Calculated properties

| compound | symmetry | case | method | calculated smallest direct gap [eV] | measured |
|---|---|---|---|---|---|
| As2CdO6 | P-31m, no. 162 | - | GW (G₀W₀@PBE) | 3.972 | - |
| C2HfSi | P3m1, no. 156 | under uniaxial strain of +2% in the [0001] direction | HSE06@PBE | 1.842 | - |
| Ba2OTe | R-3m, no. 166 | ε_biax = +1.5% in the (11-20) plane | GW (G₀W₀@PBE) | 2.503 | Ba2OTe (P4/nmm): optical gap 2.93 eV (for light polarised perpendicular to c, at an unstated temperature, by optical absorption, on a thin flake of a single crystal) |
| 4H-CGe | - | - | HSE06@PBE | 4.199 | - |
| CdTe3Zn2 | P3m1, no. 156 | - | HSE06@PBE | 1.473 | - |
| cubic O3SrTi | - | - | GW (G₀W₀@LDA) | 3.769 | smallest direct gap 3.75 eV (perovskite, ellipsometry) |
| GaAl2Sb3 | P3m1 | +1.6% biaxial strain in the (10-10) plane | HSE03 | 0.934 | - |
| rhombohedral BaTiO3 | R3m | - | PW91 | 2.527 | BaTiO3 (tetragonal, P4mm): smallest direct gap 3.05 eV (single crystal, 298 K, from k^2 extrapolation, optical absorption edge) |
| Pt2S7SeSn2 | Cm, no. 8 | under uniaxial strain of +3% in the [100] direction | r²SCAN+D3(BJ) | 1.676 | - |
| CSi9 | I-4, no. 82 | shear strain of +4.5% between the [100] and [001] directions | AM05 | 0.850 | - |
| GaN | - | at 12 gigapascals | PBE | 2.307 | GaN (wurtzite, P63mc) at ambient pressure: band gap 3.45 eV (298 K) |
| tetragonal PbTiO3 | P4mm | -2.25% uniaxial strain along [001] | PBE0 | 4.657 | - |